First-principles data

Experiment gives MnAu2 (I4/mmm) an ordered moment of 3 μB (CaC2 type, for Mn). revPBE gives MnAu2 (I4/mmm) a density of states within about 0.2 eV of the Fermi energy of 0.329 states/eV per atom, an average electron speed at the Fermi level of 8.142 10⁵ m/s, a spin polarization P close to the Fermi level of -10.52 % and a maximum local spin moment of 4.138 μB. DFT-PBEsol predicts that TaNbC2 (Fd-3m) has a formation energy per atom of -0.66 eV atom⁻¹. PET-OMat-S (machine-learned potential) predicts that Cu2ZnZrS4 (I-4) has a Hill shear modulus of 20.02 GPa, a Hill-averaged Young's modulus of 55.09 GPa, an elastic tensor component C11 of 90.24 GPa, an elastic tensor component C12 of 63.98 GPa, an elastic tensor component C13 of 65.76 GPa and an elastic tensor component C33 of 93.42 GPa. DFT-PBEsol gives HfZr3CN3 (Amm2) (ε = -3.6% along [001], all other strain components zero) an average distance from each atom to its closest neighbor of 2.195 angstrom, a shortest bond length from N to its first coordination sphere of 2.179 angstrom and a largest N–ligand distance in the first coordination shell of 2.313 angstrom. DFT-PBEsol gives GaAl2N3 (Cmc21) (shear strain of +3% between the [010] and [100] directions) a hole conductivity effective mass (directional harmonic mean) of 0.661 m₀, an energy difference ΔE with respect to the unstrained lattice of 3.561 meV per atom and a shear stress of 3.511 GPa. When WSe2 (P63/mmc) is measured, the band gap is 1.2 eV (indirect). DFT-HSE06 predicts that 2H-tungsten diselenide (P63/mmc) has a calculated energy band gap of 1.45 eV. MACE-MPA-0 (machine-learned potential) predicts that Cs2Y2S3O (Pm) has a Hill shear modulus of 22.01 GPa, a Hill-averaged Young's modulus of 55.25 GPa, a VRH Poisson's ratio of 0.255, a v_L (polycrystal) of 3.980 km s⁻¹, a transverse elastic wave velocity in the polycrystal of 2.282 km s⁻¹ and a Debye temperature from elastic wave velocities of 250.7 K. DFT-PBE gives MoCoNiCu (I-4m2) (shear strain of +1.5% between the [110] and [001] directions) a density of states within about 0.2 eV of the Fermi energy of 0.819 states/eV per atom, an average electron speed at the Fermi level of 2.733 10⁵ m/s, an energy difference ΔE with respect to the unstrained lattice of 0.862 meV per atom and a shear stress of 1.514 GPa. DFT-PBEsol gives AgLiTaNbO6 (R3) a cell volume per atom of 12.1 Å³/atom. DFT-PBEsol gives LiDyPd4 (F-43m) (-1.5% biaxial strain in the (001) plane) (remark: doubtful: the cells may be in different spin or electronic states, so their differences needn't come from the stated change) a density of states within about 0.2 eV of the Fermi energy of 1.925 states/eV per atom, a spin polarization P close to the Fermi level of -68.18 %, a maximum local spin moment of 4.649 μB, an energy difference ΔE with respect to the unstrained lattice of -42.27 meV per atom and an average in-plane stress (σ_xx + σ_yy)/2 (tensile > 0) of -2.746 GPa. PET-OMAD-S (machine-learned potential) gives BaPbTi2O6 (P4/mmm) (at 5 GPa) a lowest zone-centre optic mode frequency (negative when imaginary) of -112.5 cm-1. r2SCAN+D3(BJ) predicts that Sn4S7Se (P3m1) (+3% axial strain in the [0001] direction) has a CBM effective mass of 0.39 m₀. DFT-PBEsol predicts that Pb2ZrRuO6 (P4mm) (under 7.5 GPa) has a lattice constant a of 5.641 angstrom, a unit-cell parameter c of 3.982 angstrom, a density of 9.207 g/cm³, an average distance from each atom to its closest neighbor of 2.094 angstrom and an average distance from the Ru site to its 6 nearest neighbors of 1.959 angstrom. DFT-PBEsol gives Y4Sc3GaN8 (P2/m) an average distance from the Ga site to its 6 nearest neighbors of 2.274 angstrom. CHGNet 0.3.0 (machine-learned potential) gives trigonal Te (P3121) (+2% biaxial strain in the (0001) plane) (remark: doubtful: it relaxed to a cell whose proportions differ from the given one's by over 8%) an energy difference ΔE with respect to the unstrained lattice of 0.645 meV per atom and an average in-plane stress (σ_xx + σ_yy)/2 (tensile > 0) of 0.148 GPa. DFT-PBE gives magnesium germanium nitride (P21/c) ((010) plane strained biaxially by -1%) a cell volume per atom of 12.9 Å³/atom. DFT-PBEsol gives L10 TiGa a lowest zone-centre optic mode frequency (negative when imaginary) of 203.0 cm-1. As measured, LaFeO3 (perovskite, Pnma) has a density of 6.631 g/cm³ (from unit-cell volume). DFT-PBE gives cubic LaFeO3 (Pm-3m) a density of 6.899 g/cm³, an average distance from each atom to its closest neighbor of 2.101 angstrom, a lattice constant a of 3.880 angstrom and an average distance from the Fe site to its 6 nearest neighbors of 1.940 angstrom. Experiment gives CdTe (F-43m) a volume of 34.01 Å³/atom (diffraction). r2SCAN+SOC gives zinc-blende cadmium telluride a cell volume per atom of 35.3 Å³/atom. DFT-r2SCAN predicts that RbCoFeF6 (C2/m) has a calculated band gap on the k-point mesh, which may exceed the true gap (0 if below 0.1 eV) of 0.35 eV. DFT (LDA) predicts that Zn3GeO4 (R3m) ((0001) plane strained biaxially by +1.5%) (remark: doubtful: the gap is so narrow that the bands may be crossed or inverted) has a calculated energy band gap of 0.12 eV. DFT-PBE gives Mg2CdZn2O5 (R3m) ((10-10) plane strained biaxially by +2.25%) a CBM effective mass of 0.19 m₀. DFT-PBE gives AgMn3Fe2O8 (R3m) (at 3 GPa) a density of states within about 0.4 eV of the Fermi energy of 0.561 states/eV per atom, a spin polarization P close to the Fermi level of -86.61 % and a maximum local spin moment of 3.798 μB. DFT-PBE predicts that lithium metaarsenite (P4mm) (remark: doubtful) has a hole conductivity effective mass (directional harmonic mean) of 0.977 m₀. DFT (LDA) predicts that L12 LaSn3 (Pm-3m) (+0.75% uniaxial strain along [001]) (remark: without LO-TO splitting) has a maximum zone-center phonon frequency (no LO-TO splitting) of 150 cm-1. Experiment gives GeO2 (rutile, P42/mnm) a band gap of 4.68 eV. PBE+D3(BJ) predicts that β-quartz GeO2 (P6222) has a calculated energy band gap of 3.12 eV. DFT-r2SCAN gives TiTaRu2 (P4/mmm) ((001) plane strained biaxially by +0.5%) (remark: doubtful: the average over energy may be far from the value at the Fermi level itself, and can even change the other way) a density of states within about 0.2 eV of the Fermi energy of 0.742 states/eV per atom. When unstrained BaSnS2 (P21/c) is measured, the volume is 28.57 Å³/atom (diffraction). r2SCAN+rVV10 predicts that BaSnS2 (P21/c) (-1% axial strain in the [010] direction) has a cell volume per atom of 28.6 Å³/atom. DFT-PBE gives Tc2N (P63/mmc) a cell volume per atom of 11.3 Å³/atom. HSEsol gives titanium orthosilicate (P-421m) (same cell size and shape as GeSiO4) a calculated minimum vertical band gap of 3.338 eV. DFT-PBEsol predicts that CdInAlO4 (R3m) (-1.5% axial strain in the [0001] direction) (remark: without LO-TO splitting) has a maximum zone-center phonon frequency (no LO-TO splitting) of 692 cm-1. DFT-PBE predicts that TiW2NbO8 (Pmmm) has a formation energy per atom of -2.30 eV atom⁻¹.